DFT results

According to r²SCANh, zinc-blende InAs (F-43m) has a volume of 28.2 Å^3/atom. As measured, InAs (F-43m) has a volume of 27.79 Å³/atom (diffraction). According to vdW-DF2, corrosive sublimate (No. 62) has an E_f of -0.69 eV/atom. Measurements on it find a formation enthalpy of -230.1 kJ/mol (298.15 K). According to PBEsol, CsCl-type caesium bromide has a lattice parameter a of 4.242 Å. When it is measured, a = 4.29 Å (cubic CsCl type, quoted experimental value). According to DD-RSH-CAM with spin-orbit coupling, Tl6SI4 (P4/mnc) (on the r2SCAN+rVV10 structure) has a calculated energy gap of 2.01 eV. Measurements on it find a band gap of 2.1 eV. According to vdW-DF-cx, rhombohedral chromic bromide has a spin magnetic moment μ_S on the chromium atom of 2.80 μ_B. Experimentally, it has an ordered moment of 2.74 μB (rhombohedral layered, for Cr, 6 K, neutron powder diffraction). At the MS2 level, Cu2Y (No. 74) shows an elastic tensor component C33 of 128 GPa, an elastic tensor component C44 of 15.8 GPa and an elastic tensor component C66 of 14.8 GPa. At the r²SCAN level, 1T-vanadium(IV) selenide (No. 164) shows a lattice parameter a of 3.421 Å and a c lattice constant of 6.389 Å. In experiments on VSe2 (P-3m1), a = 3.36, c = 6.09 Å (1T). At the G0W0 from r²SCAN, plus r²SCAN's shift by spin-orbit coupling level, TaTl3S4 (No. 217) (at the r2SCAN+rVV10 geometry) shows a calculated energy gap of 3.08 eV. Measurements on it find an optical gap of 2.6 eV (optical transmittance edge).